compound; symmetry; method; remark; heat of formation [eV atom⁻¹]; experiment
Co3Cu; P63/mmc, no. 194; SCAN+rVV10; -; 0.04; -
CsS4TlY2; P-6m2, no. 187; HSE06; -; -1.84; -
GeHf2Ti; Cmcm, no. 63; r2SCAN; -; -0.31; -
AuBa2Sr; Pmmn, no. 59; PBEsol; -; -0.34; -
Mo3S2Se6W; P3m1, no. 156; r2SCAN+D3(BJ); -; -0.79; -
NbIr3; Pm-3m; RPA@r2SCAN; -; -0.67; -
Al3Sc5; I4/mcm, no. 140; PET-OMat-S (machine-learned potential); -; -0.34; -
Cu2Hf; I4/mmm, no. 139; PET-OMAD-S (machine-learned potential); -; -0.14; -
Au2Pd3Sr; P6/mmm, no. 191; SCAN; -; -0.55; -
Au2Mg3Y3; P-62m, no. 189; PET-OMat-S (machine-learned potential); -; -0.51; -
Ag2BeSSiTe3; P1, no. 1; r2SCAN; -; -0.29; -
Cu3Mo; Pmmn, no. 59; WC; doubtful: it includes the strain energy of another functional's geometry; 0.34; -
C16H11BrO; P1; mBEEF; doubtful: it includes the strain energy of another functional's geometry; -0.11; -
CaLaZn; I4mm, no. 107; PBEsol+D3; doubtful: it includes the strain energy of another functional's geometry; -0.10; -
Bi2CuLiSe4; P2/m, no. 10; PET-OMat-S (machine-learned potential); -; -0.44; -
MoSi2; P4/mmm, no. 123; PBEsol; -; -0.15; MoSi2 (I4/mmm): formation enthalpy -132 kJ/mol (298 K, Knudsen effusion)
Sn3Ge2Si3; P3m1; PBEsol; -; 0.16; -
MgNi4Sn2Sr; R-3m, no. 166; PBEsol; -; -0.25; -
GePd2Si3Ti4; Amm2, no. 38; MACE-MPA-0 (machine-learned potential); -; -0.71; -
inverse Heusler CoMn2Si; -; PBEsol; -; -0.40; -
Cs2F4Mn; I4/mmm, no. 139; r2SCAN+rVV10; -; -3.04; -
Ag7Mn; I4/mmm, no. 139; MS-PBEl; doubtful: it includes the strain energy of another functional's geometry; 0.02; -
B5P2AsSb2; R3m; PET-OMat-S (machine-learned potential); -; 0.12; -
NbSiC2; P63mc; PET-OMAD-S (machine-learned potential); -; 0.11; -
Ge4SnTe5; C2/m, no. 12; PBEsol; -; -0.13; -
LaPd4Zn; P-6m2; RPA@r2SCAN; -; -0.65; -
Sc8B2N2Se3S; C2/m; r2SCAN; -; -1.59; -
AuHg2GaTe4; I-42m; TM; doubtful: it includes the strain energy of another functional's geometry; -0.08; -
Cu4Mo; I4/m, no. 87; PBEsol; -; 0.31; -
Hf3N8Si3; C2, no. 5; r2SCAN; -; -1.45; -
AlGaS2; I4/mcm, no. 140; LAK; -; -0.89; -
HfZr4Ag; P4/mmm; PET-OMat-S (machine-learned potential); -; -0.03; -